Simulation summary

Task: estimate the PBEsol+SOC result for Mn2Co3Ga (P-3m1).
Answer: total magnetic moment per atom 1.33 Bohr magnetons per atom

Task: estimate the rSCAN result for FePt6Zn (P4/mmm).
Answer: total magnetic moment per atom 0.58 Bohr magnetons per atom

Q: What does HSE give for CoFeBi2O8 (Cmmm) (+2.25% biaxial strain in the (100) plane, other dimensions held)?
A: The total magnetic moment per atom is 0.40 Bohr magnetons per atom.

Task: estimate the DFT-LDA result for SrMnAs (P4/nmm) (at 4.5 GPa).
Answer: total magnetic moment per atom 0.60 Bohr magnetons per atom

Task: estimate the r²SCAN result for NiPd4In (Cmmm) (at 6 GPa).
Answer: total magnetic moment per atom 0.18 Bohr magnetons per atom

Q: What does r²SCAN give for Fe3In (P63/mmc)?
A: The total magnetic moment per atom is 1.96 Bohr magnetons per atom.

Task: estimate the MVS result for Cr2MoAg12 (I4/m).
Answer: total magnetic moment per atom 0.57 Bohr magnetons per atom

Task: estimate the PBE+U result for NaAgCo2O3 (C2/c).
Answer: total magnetic moment per atom 0.00 Bohr magnetons per atom

Task: estimate the GGA-PBEsol result for NaFeF3 (Cmcm) (ε = +2% along [010], all other strain components zero).
Answer: total magnetic moment per atom 0.80 Bohr magnetons per atom

Task: estimate the GGA-PBEsol result for CsMnVF6 (P-31c).
Answer: total magnetic moment per atom 0.78 Bohr magnetons per atom

Q: What does DFT-LDA give for Ti2Ag (Cmmm)?
A: The total magnetic moment per atom is 0.00 Bohr magnetons per atom.

Q: What does GGA-PBEsol give for Cr2Pd3Pt3 (Fmmm) (↑↓↑↓ spin stacking of (100) planes)?
A: The total magnetic moment per atom is 0.00 Bohr magnetons per atom.

Task: estimate the rVV10 result for V5CrFe4 (P4/mmm).
Answer: total magnetic moment per atom 0.25 Bohr magnetons per atom

Q: What does PBEsol+SOC give for ZnFeIr2 (Fm-3m)?
A: The total magnetic moment per atom is 1.00 Bohr magnetons per atom.

Q: What does SCAN give for FePt (R-3m)?
A: The total magnetic moment per atom is 1.65 Bohr magnetons per atom.
Experiment gives FePt (L1_0, P4/mmm) a saturation moment per atom of 1.7 μB (approximate value, magnetometry).

Task: estimate the GGA-PBEsol result for VCrMnGe (F-43m) (remark: doubtful).
Answer: total magnetic moment per atom 0.48 Bohr magnetons per atom

Q: What does PBEsol+SOC give for RuFe3Cd4 (P4/mmm)?
A: The total magnetic moment per atom is 1.01 Bohr magnetons per atom.

Q: What does OFR2 give for U2TlSe6 (Immm) (remark: doubtful: the k-mesh, or the interpolation on it, may be too coarse)?
A: The total magnetic moment per atom is 0.39 Bohr magnetons per atom.

Q: What does r²SCAN give for BaMg2LaMn (P4/mmm)?
A: The total magnetic moment per atom is 0.53 Bohr magnetons per atom.

Task: estimate the r²SCAN result for PbMn2Cl6 (P-31m) (+1% strain applied along the [0001] axis).
Answer: total magnetic moment per atom 1.11 Bohr magnetons per atom

Task: estimate the GGA-PBEsol result for UAsSe (P4/nmm).
Answer: total magnetic moment per atom 0.74 Bohr magnetons per atom
As measured, UAsSe (P4/nmm) has a saturation moment per atom of 0.43 μB (4.2 K, spontaneous moment from easy-axis magnetisation).

Task: estimate the GGA-PBEsol result for Fe3InSn2 (P6/mmm) (at 4 GPa).
Answer: total magnetic moment per atom 0.00 Bohr magnetons per atom

Task: estimate the optB86b-vdW result for rhombohedral Cr2Se3 ((0001) plane strained biaxially by -3%, remaining dimensions unchanged).
Answer: total magnetic moment per atom 1.17 Bohr magnetons per atom

Q: What does WC give for CoTiVO4 (Cm)?
A: The total magnetic moment per atom is 0.06 Bohr magnetons per atom.

Task: estimate the r²SCAN result for CrNi6Si (P4/mmm).
Answer: total magnetic moment per atom 0.31 Bohr magnetons per atom

Q: What does HISS give for TiCr2AlC2 (P63/mmc)?
A: The total magnetic moment per atom is 0.78 Bohr magnetons per atom.

Q: What does HSE06+D3(BJ) give for EuOBr (P4/nmm) (ε = +2.4% along [001], all other strain components zero)?
A: The total magnetic moment per atom is 2.00 Bohr magnetons per atom.

Q: What does GGA-PBEsol give for Ni (Fm-3m)?
A: The total magnetic moment per atom is 0.63 Bohr magnetons per atom.
In experiments on it, the saturation moment per atom is 0.604 μB (fcc, 0 K).

Task: estimate the HSE result for Dy2CuGa (P4/mmm) (ε = -2.25% along [001], all other strain components zero) (remark: not the ground state).
Answer: total magnetic moment per atom 2.64 Bohr magnetons per atom

Q: What does r²SCAN give for FeO (P63/mmc) (spins parallel)?
A: The total magnetic moment per atom is 2.02 Bohr magnetons per atom.

Task: estimate the GGA-PBEsol result for Fe10Si (C2/m) (moments aligned ferromagnetically).
Answer: total magnetic moment per atom 1.83 Bohr magnetons per atom

Task: estimate the r²SCAN result for V5S8 (C2/m) (biaxial ε∥ = +1.5%, (100) plane).
Answer: total magnetic moment per atom 0.69 Bohr magnetons per atom